GaAl3AsSb3 (P3m1) | SCAN | volume 27.8 Å³/atom
Co₂La₃N₆ (I4/mmm) | PBEsol | volume 12.7 Å³/atom
CaLaNi2Pb2 (P-3m1) | MACE-MPA-0 (machine-learned potential) | volume 23.4 Å³/atom
Co₃V (Pm3̄m), +2% equibiaxial strain in (111) | PET-MAD-S 1.6 (machine-learned potential) | volume 10.8 Å³/atom [experiment: unstrained Co3V (P6/mmm): volume 11.21 Å³/atom (diffraction)]
B₂AsBi (R3m) | r2SCAN+SOC | volume 17.0 Å³/atom
Hf₆C (P3̄1m) | PET-OMAD-S (machine-learned potential) | volume 19.5 Å³/atom
C₂₂H₂₅Br₂NO₂S₂Sn (P1̄) | HSE06+D3(BJ) | volume 11.4 Å³/atom
chalcopyrite AgGaS2 (I-42d), +1.2% biaxial strain in the (100) plane | PET-MAD-S 1.6+D3(BJ) (machine-learned potential) | volume 21.3 Å³/atom [experiment: unstrained AgGaS2 (I-42d): volume 21.15 Å³/atom (diffraction)]
C₂₀H₈N₂S₄ (P2₁/c), P = 1 GPa | HSE06+D3 | volume 11.2 Å³/atom [experiment: C20H8N2S4 (P21/c) at ambient pressure: volume 11.75 Å³/atom (173 K, diffraction)]
AlIn2Se3 (P1), +3.6% uniaxial strain along [010] | HSE06+D3 | volume 28.9 Å³/atom
Ni₂Ru₃Y (P6/mmm) | PBEsol | volume 15.0 Å³/atom
GaAlSr₆O₂ (P4/mmm), 67% unlike-species pairs, P4/mmm ordering | BEEF-vdW | volume 28.0 Å³/atom
VNbI₆ (P3̄1m), -0.75% uniaxial deformation along [112̄0] | r2SCAN+D3(BJ) | volume 35.9 Å³/atom
CuNi₃Fe₂ (P4/mmm), +1.5% equibiaxial strain in (110) | EAM (force field) | volume 11.4 Å³/atom
Ba3Nb2TiO9 (P-3m1) | GAM | volume 13.9 Å³/atom
C₁₈H₁₀F₂N₂O₄ (P1̄), P = 2 GPa | vdW-DF3-opt1 | volume 8.8 Å³/atom [experiment: C18H10F2N2O4 (P-1) at ambient pressure: volume 10.92 Å³/atom (293 K, diffraction)]